r2SCAN meta-GGA gives RhNb (space group Cmmm) a density of electronic states g(E) within roughly 0.2 eV on either side of the Fermi level of 0.879 states/eV per atom, an average Fermi velocity of 4.021 10⁵ m/s, a ħω_p (directional average) of 5.684 eV and a direction-averaged ρλ of 7.702 10⁻¹⁶ Ω m².
B1WC predicts that NdSeF (space group Cmme) (fixed NdTeF cell) has a net magnetic moment μ of 0.00 μB per atom.
r2SCAN meta-GGA predicts that KLi2P (space group Fm-3m) (remark: without LO-TO splitting) has a highest optical phonon frequency at Γ of 284 cm-1.
MACE-MPA-0 (machine-learned potential) predicts that SnHf3Se8 (space group P2) has a volume per atom of 25.6 Å3/atom.
DFT (PBEsol) gives Al4Ga2N5P (space group P3m1) ((11-20) in-plane biaxial strain of +1.5%) a lowest optical phonon frequency at Γ (imaginary shown as negative) of 69.40 cm-1.
HSE06 hybrid DFT predicts that A15-type V3Ge (-1% [001] uniaxial strain) (remark: without LO-TO splitting) has a highest optical phonon frequency at Γ of 301 cm-1.
DFT (PBEsol) gives ZnSbP (space group I2_12_12_1) a ΔEf of -0.02 eV atom⁻¹.
r2SCAN meta-GGA predicts that Ga3AlPBi3 (space group Amm2) has a density ρ of 6.413 g/cm3, an average nearest-neighbor distance of 2.571 angstrom, a lattice parameter a of 4.334 angstrom, a b-axis lattice constant of 8.678 angstrom, a c-axis lattice parameter of 12.31 angstrom and a Bi-site bond length averaged over the 4 nearest neighbours of 2.720 angstrom.
WC gives Zn3MgSe3Te (space group P3m1) a compression modulus of 56 GPa.
r2SCAN meta-GGA gives Bi2MgS6 (space group C2/m) (remark: without LO-TO splitting) a highest optical phonon frequency at Γ of 527 cm-1.
HSE12 predicts that NbC (space group P-62m) has a volume per atom of 11.9 Å3/atom. In the lab, NbC (Fm-3m) shows a volume of 11.16 Å³/atom (diffraction).
r²SCANh predicts that ordered Al0.5In0.5N (space group P-4m2) has a calculated electronic band gap of 2.19 eV. When Al0.5In0.5N (alloy, wurtzite, P63mc) is measured, the optical gap is 2.56 eV (film, sputtered on sapphire, degenerate n-type 10^20-10^21 cm-3, Burstein-Moss shifted).